r2SCAN run on trigonal ordered Zn0.875Mg0.125Se0.875Te0.125 in P3m1 finished: hole effective mass (harmonic mean over directions) = 0.344 m_e
PBEsol run on orthorhombic MnRh5 in Cmmm finished: mean density of states in a window of roughly ±0.2 eV centred on EF = 1.104 states/eV per atom, spin polarization near EF = 28.92 %, largest atomic spin magnetic moment = 2.670 μ_B
PBEsol run on orthorhombic ordered TiGa0.75Al0.25 in Pmm2 finished: formation energy from the elements = -0.5 eV per atom
PBEsol run on orthorhombic FeCoB2 in Amm2 finished: mean density of states in a window of roughly ±0.2 eV centred on EF = 0.683 states/eV per atom, average Fermi velocity = 1.980 10⁵ m/s, spin polarization near EF = -30.07 %, largest atomic spin magnetic moment = 0.854 μ_B
PBEsol+DMFT run on wolframite-type NiMoO4 in P2/c, -3% biaxial strain in the (001) plane, other dimensions held finished: long-time d-shell moment in the paramagnet (maximum over sites) = 1.796 μ_B, largest equal-time local magnetic moment of any d shell = 1.860 μ_B
PBEsol run on InGaSe2 in Imma finished: K0 = 59 GPa
r2SCAN run on rhombohedral ordered SrSi0.5Ge0.5H6 in R-3m, biaxially strained by -1.2% in the (0001) plane finished: hole effective mass (harmonic mean over directions) = 0.784 m_e, E_strain = 1.178 meV atom⁻¹, mean in-plane stress (negative in compression) = -1.296 GPa
HSE06+D3 run on monoclinic C5H4O3 in P21/c finished: shortest C–neighbor distance in the first coordination shell = 1.075 angstrom, longest C–X distance (X = first-shell neighbor) = 1.453 angstrom
PBEsol run on cubic Fe3IrN in Pm-3m finished: frequency of the lowest Γ-point optical mode (negative values denote imaginary frequencies) = 111.2 cm-1
r²SCAN+D3(BJ) run on rhombohedral FeCl2F6 in R-3 finished: mean density of states in a window of roughly ±0.2 eV centred on EF = 0.593 states/eV per atom, spin polarization near EF = 99.99 %, largest atomic spin magnetic moment = 2.493 μ_B
SevenNet-0 (machine-learned potential) run on rhombohedral In3Se3S in R-3m finished: modulus of rigidity (Hill average) = 8.73 GPa, VRH Young's modulus = 24.72 GPa, C11 = 64.68 GPa, C12 = 40.31 GPa, C13 = 38.79 GPa, C33 = 74.17 GPa
r2SCAN run on tetragonal Cd2GeSe4 in I-42m finished: calculated density = 5.056 g/cm³, mean nearest-neighbour distance = 2.452 angstrom, cell length a = 6.171 angstrom, length of lattice vector c = 10.58 angstrom, minimum nearest-neighbour distance for Cd = 2.663 angstrom
HSE06+D3 run on orthorhombic CSe2 in Pnma finished: computed band-gap energy = 3.2 eV
MACE-MPA-0 (machine-learned potential) run on GaBP2 in P-4m2, on the lattice of GaBAs2 finished: modulus of rigidity (Hill average) = 42.22 GPa, VRH Young's modulus = 100.4 GPa, C11 = 108.6 GPa, C12 = 14.76 GPa, C13 = 30.86 GPa, C33 = 116.9 GPa
r2SCAN run on tetragonal CoNiIn6 in P4/mmm finished: net magnetization = 0.1 μB per atom
MACE-MPA-0 (machine-learned potential) run on orthorhombic Fe5Pt4Ni in Pmmm finished: average volume per atom = 14 Å^3/atom
MACE-MPA-0 (machine-learned potential) run on monoclinic Ga2Al3O8 in C2/m finished: frequency of the lowest Γ-point optical mode (negative values denote imaginary frequencies) = 147.9 cm-1
PBEsol run on rhombohedral HfTiFe3As2 in R3m finished: threshold energy for strong absorption (10 per micrometer) = 1.019 eV, power reflection coefficient at 589 nm = 53.38 %, refractive index n (λ = 193 nm) = 2.025
PBEsol run on orthorhombic Nb3Cr2Mo3 in Immm finished: K0 = 235 GPa
HISS run on Ta4CrW3N4 in I4mm finished: computed band-gap energy = 0.0 eV
PBEsol run on monoclinic NiAgGe2 in P21/m finished: K0 = 106 GPa
r²SCAN+rVV10 run on triclinic C20H16Br2 in P-1 (remark: doubtful: the cell isn't fully relaxed) finished: average volume per atom = 10 Å^3/atom; vs measured: volume = 10.60 Å³/atom (133 K, diffraction)
HSE06 run on Ti2ZnBr4 in C2/m finished: computed band-gap energy = 0.5 eV
PBEsol run on orthorhombic ordered SnSe0.625S0.125Te0.25 in F222 finished: average volume per atom = 27 Å^3/atom